DFT-LDA gives CN$_3$Nb$_3$Ta [#25] (remark: doubtful: it includes the strain energy of another functional's geometry) a ΔH$_f$ of -1.43 eV per atom.

PBE0@PBE predicts that a nanosheet of PtSe$_8$Sn$_3$ [#12] (2-layer-thick film) has a calculated direct gap E$_g$,dir of 2.154 eV.

r²SCAN gives O$_4$RuTi [#65] a net magnetization of 0.33 Bohr magnetons per atom.

GGA-PBE gives the (010) surface plane of FeB-type titanium monosilicide [#62] (5.5 Å thick film) an average DOS within approximately ±0.2 eV of the Fermi level of 0.601 states/eV per atom.

SCAN gives Al$_3$As$_2$GaN$_2$ [#160] an average DOS within approximately ±0.4 eV of the Fermi level of 0.136 states/eV per atom.

MACE-MPA-0 (machine-learned potential) gives a neutral In vacancy in Zr4InAlN2 [P-6m2] (under -2% of biaxial strain in the (0001) plane, 32-atom cell, from the pure elements) an energy of formation of 1.61 eV.

PBE+D3(BJ) predicts that the point defect O$_\text{i}^{0}$ in selenium monosulfide [#3] (supercell size: 24 atoms) has a largest host-atom relaxation distance of 0.446 Å.

r²SCAN gives a nanosheet of Ge$_2$SeSn$_2$Te$_3$ (remark: doubtful) an electron affinity χ of 3.14 eV.

GGA-PBE predicts that the (11-20) surface of Cu2InGaO4 [P-3m1] (4.8 Å film) has an electron affinity χ of 4.41 eV.

PBE+D3(BJ) predicts that a sheet of HfZrN2Cl2 [C2/m] (2 layers) has an avg. NN distance r$_{NN}$ of 2.323 Å, a vertical distance between the top and bottom atoms of 15.44 Å and an average interlayer spacing of 9.200 Å.

PBE+D3(BJ) predicts that a nanosheet of α-bismuth selenide (1 ML) has a calculated band gap of 0.94 eV. In experiments on Bi2Se3 (tetradymite-type, 6 quintuple layers, R-3m), the optical gap is 0.5 eV (few layers, film, 6 layers, optical absorption).

r2SCAN+D3(BJ) predicts that a sheet of NbWS4 [Pmma] (2 layers) has an avg. NN distance r$_{NN}$ of 2.417 Å, a vertical distance between the top and bottom atoms of 9.247 Å and an average interlayer spacing of 6.120 Å.